Simulation summary

HSE06 run on monoclinic copper germanium sulphide, -2% biaxial strain in the (100) plane finished: calculated Eg (direct) = 1.575 eV; vs experimental value: unstrained Cu2GeS3 (Cc): band gap = 1.65 eV (powder, 295 K, quantum-efficiency edge)
EAM (force field) run on Mg2NiCu3 (#166) finished: C44 = 36.20 GPa, isotropic Poisson ratio (VRH) = 0.346, polycrystalline longitudinal elastic wave velocity vl = 5.487 km/s, speed of sound (shear waves, polycrystal) = 2.664 km/s, elastic Debye temperature θD = 360.5 K
MACE-MPA-0 (machine-learned potential) run on Al3PO7 (#160) finished: C44 = 78.73 GPa, isotropic Poisson ratio (VRH) = 0.279, polycrystalline longitudinal elastic wave velocity vl = 9.230 km/s, speed of sound (shear waves, polycrystal) = 5.108 km/s, elastic Debye temperature θD = 775.2 K
r2SCAN run on NiWSb2 (P63/mmc) finished: density = 10.77 g/cc, average distance from each atom to its closest neighbor = 2.614 angstrom, lattice constant a = 3.787 angstrom, c = 12.07 angstrom, average distance from the Sb site to its 6 nearest neighbors = 2.659 angstrom
r²SCAN+D3(BJ) run on C3Se8 (#2), at 2 GPa finished: d_max from C to its first coordination shell = 1.860 angstrom, relative volume variation = -9.622 %
PBEsol run on Ba2Ca2SbBiSe (#107) finished: ΔEf = -1.26 eV atom⁻¹
PBEsol run on MnZn2WO6 (P1), spins up-up-down finished: net spin moment = 0.17 Bohr magnetons per atom
WC run on UAs (uranium monoarsenide) (#194) finished: net spin moment = 1.38 Bohr magnetons per atom